Calculated properties

- B1 hafnium monocarbide, -1.5% equibiaxial strain in (110): DFT-PBE (remark: without LO-TO splitting) highest-frequency Γ mode without LO–TO splitting 479 cm⁻¹
- cubic tungsten dinitride (WN2) [Fd-3m, No. 227], uniaxial strain ε = +1.5% along [001]: DFT-PBE (remark: without LO-TO splitting) highest-frequency Γ mode without LO–TO splitting 1206 cm⁻¹
- D022 titanium trialuminide: DFT-PBEsol (remark: without LO-TO splitting) highest-frequency Γ mode without LO–TO splitting 350 cm⁻¹
- trigonal Ga2InP3 [P3m1, No. 156]: GFN1-xTB (tight binding) (remark: without LO-TO splitting) highest-frequency Γ mode without LO–TO splitting 356 cm⁻¹
- wurtzite AlN [P63mc], +2% uniaxial strain along [11-20], other dimensions held: DFT-PBE (remark: without LO-TO splitting) highest-frequency Γ mode without LO–TO splitting 695 cm⁻¹; vs experiment: AlN (F-43m): highest zone-centre phonon = 646 cm⁻¹ (film, infrared spectroscopic ellipsometry)
- monoclinic AgHgS3Sb [Cc, No. 9]: PET-OMAD-S (machine-learned potential) (remark: without LO-TO splitting) highest-frequency Γ mode without LO–TO splitting 314 cm⁻¹
- cubic Br4GeSr4 [P-43m, No. 215], lattice fixed to that of Ca4GeBr4: PET-OMat-S (machine-learned potential) (remark: without LO-TO splitting) highest-frequency Γ mode without LO–TO splitting 194 cm⁻¹
- orthorhombic Ge3Si5 [Pmm2, No. 25], +1.5% equibiaxial strain in (001): SevenNet-0 (machine-learned potential) (remark: without LO-TO splitting) highest-frequency Γ mode without LO–TO splitting 376 cm⁻¹
- CuPt-ordered As2GaIn, (0001) plane strained biaxially by -1.5%, remaining dimensions unchanged: PET-OMAD-S (machine-learned potential) (remark: without LO-TO splitting) highest-frequency Γ mode without LO–TO splitting 248 cm⁻¹
- orthorhombic HfN3Zr2 [Immm, No. 71]: DFT-PBEsol (remark: without LO-TO splitting) highest-frequency Γ mode without LO–TO splitting 517 cm⁻¹
- LaRu2As2 [I4/mmm]: DFT-PBEsol (remark: without LO-TO splitting) highest-frequency Γ mode without LO–TO splitting 277 cm⁻¹
- rhombohedral C5Si3Ta2 [R3m, No. 160]: MACE-MPA-0 (machine-learned potential) (remark: without LO-TO splitting) highest-frequency Γ mode without LO–TO splitting 776 cm⁻¹
- rhombohedral B2NP [R3m, No. 160], uniaxial strain ε = +2.4% along [0001]: PET-MAD-S 1.6 (machine-learned potential) (remark: without LO-TO splitting) highest-frequency Γ mode without LO–TO splitting 965 cm⁻¹
- tetragonal S5SbTa [I4mm, No. 107]: MACE-MPA-0 (machine-learned potential) (remark: without LO-TO splitting) highest-frequency Γ mode without LO–TO splitting 443 cm⁻¹
- tetragonal aluminum monoselenide (AlSe) [I4/mcm, No. 140]: PET-OMAD-S (machine-learned potential) (remark: without LO-TO splitting) highest-frequency Γ mode without LO–TO splitting 405 cm⁻¹
- orthorhombic AlAs3Ga2 [Imm2, No. 44], uniaxial strain ε = -1.6% along [010]: GFN1-xTB (tight binding) (remark: without LO-TO splitting) highest-frequency Γ mode without LO–TO splitting 331 cm⁻¹
- PbBrI [P3m1]: rev-vdW-DF2 (remark: without LO-TO splitting) highest-frequency Γ mode without LO–TO splitting 117 cm⁻¹
- Zn2HgSeTe2 [P3m1]: Stillinger-Weber (force field) (remark: without LO-TO splitting) highest-frequency Γ mode without LO–TO splitting 303 cm⁻¹
- rutile germanium oxide: DFT-PBEsol (remark: without LO-TO splitting) highest-frequency Γ mode without LO–TO splitting 817 cm⁻¹; vs experiment: highest zone-centre phonon = 873 cm⁻¹ (rutile-type, 300 K, micro-Raman spectroscopy)
- Ti3AlN [Pm-3m], at 3 GPa: DFT-PBEsol (remark: without LO-TO splitting) highest-frequency Γ mode without LO–TO splitting 669 cm⁻¹
- cubic perovskite potassium magnesium hydride, +0.75% equibiaxial strain in (001): SevenNet-l3i5 (machine-learned potential) (remark: without LO-TO splitting) highest-frequency Γ mode without LO–TO splitting 932 cm⁻¹
- hexagonal gallium(III) nitride, +1.5% equibiaxial strain in (11-20): Stillinger-Weber (force field) (remark: without LO-TO splitting) highest-frequency Γ mode without LO–TO splitting 853 cm⁻¹; vs experiment: unstrained GaN (P63mc): highest zone-centre phonon = 692 cm⁻¹ (300 K, inelastic x-ray scattering)
- Ti2AgIn [P4mm], -1% uniaxial strain along [100]: PET-OMat-S (machine-learned potential) (remark: without LO-TO splitting) highest-frequency Γ mode without LO–TO splitting 271 cm⁻¹
- chalcopyrite silver aluminum diselenide: DFT-PBE (remark: without LO-TO splitting) highest-frequency Γ mode without LO–TO splitting 343 cm⁻¹